DFT results

TaSb₂N₃ [P4/mmm]
functional: PBEsol
volume per atom: 14.3 Å3/atom

SrO [P4₂/mnm]
functional: r2SCAN
volume per atom: 22.6 Å3/atom
lab value: SrO (Fm-3m): volume 14.99 Å³/atom (diffraction)

Rb₂AsOF₅ [I4mm]
functional: SevenNet-l3i5 (machine-learned potential)
volume per atom: 19.0 Å3/atom

TaNb2Mo3 [Amm2]
functional: HSE06
volume per atom: 16.5 Å3/atom

Ga₅ScN₆ [P3m1]
functional: TM
volume per atom: 12.0 Å3/atom

ZnMgO₂ [P4/nmm], under biaxial strain of -3% in the (001) plane
functional: r2SCAN
volume per atom: 9.2 Å3/atom

CuCs₅As₂ [R3̄m]
functional: PET-OMat-S (machine-learned potential)
volume per atom: 40.6 Å3/atom

BeHF [I2₁2₁2₁], under biaxial strain of -3% in the (100) plane
functional: r2SCAN+D3(BJ)
volume per atom: 9.4 Å3/atom

CsPbI3 [R-3c]
functional: PET-MAD-S 1.6 (machine-learned potential)
volume per atom: 49.6 Å3/atom
lab value: CsPbI3 (Pnma): volume 44.39 Å³/atom (293 K, diffraction)

Nb₂Ta₂CN [P3m1], under biaxial strain of -1% in the (0001) plane
functional: HSE06
volume per atom: 13.4 Å3/atom

TlZnCsF₄ [I4mm]
functional: WC
volume per atom: 18.0 Å3/atom

K₃Fr₂I₂Br₃ [C2/m]
functional: r2SCAN
volume per atom: 46.5 Å3/atom

Pd₂BaGe [R3̄m]
functional: HSE06
volume per atom: 23.5 Å3/atom

GaAu₂BaGe [I4̄m2], under biaxial strain of -1.5% in the (110) plane
functional: rev-vdW-DF2
volume per atom: 23.4 Å3/atom

AlInCu₂Se₂S₂ [P1]
functional: HSE06
volume per atom: 21.7 Å3/atom

YNi2In [R-3m]
functional: HSE06
volume per atom: 17.8 Å3/atom

Cu₂Ti [Cmcm]
functional: r2SCAN+SOC
volume per atom: 13.1 Å3/atom

Al₆InSb₃As₄ [C2/m], 4 GPa
functional: HSEsol
volume per atom: 19.6 Å3/atom

Cd₃ZnS₄ [P6₃mc]
functional: r2SCAN
volume per atom: 23.8 Å3/atom

Mg₂Ca₂AsTe₂Cl [Imm2]
functional: r2SCAN
volume per atom: 27.3 Å3/atom

SnPdZr [P6₃mc]
functional: AM05
volume per atom: 19.6 Å3/atom
lab value: SnPdZr (F-43m): volume 21.05 Å³/atom (diffraction)

SnZn₂SiSbAs₃ [P1]
functional: BEEF-vdW
volume per atom: 26.2 Å3/atom

SrMg2Cu [R3m]
functional: PBEsol
volume per atom: 26.2 Å3/atom

ScLa₃S [Pm3̄m]
functional: r2SCAN
volume per atom: 34.7 Å3/atom

HfSe₃ [P2₁/m], uniaxially strained by +1.5% along [010]
functional: rVV10
volume per atom: 24.6 Å3/atom

Al₅Ga₂P₇ [Imm2]
functional: HSE06
volume per atom: 20.5 Å3/atom

TiTaSi₄ [Amm2]
functional: r2SCAN
volume per atom: 14.5 Å3/atom

TaW4 [R-3m], +1% biaxial strain in the (11-20) plane
functional: EAM (force field)
volume per atom: 16.4 Å3/atom

Rh₃AsP [I2₁2₁2₁], under biaxial strain of +0.8% in the (100) plane
functional: BEEF-vdW
volume per atom: 15.2 Å3/atom

ZrHf₅As₈ [I4̄]
functional: r2SCAN
volume per atom: 19.1 Å3/atom

KNaTiF6 [P312], +3% biaxial strain in the (10-10) plane
functional: r2SCAN
volume per atom: 16.9 Å3/atom

MoTiGe₂Si₂ [Amm2]
functional: HSE03
volume per atom: 14.4 Å3/atom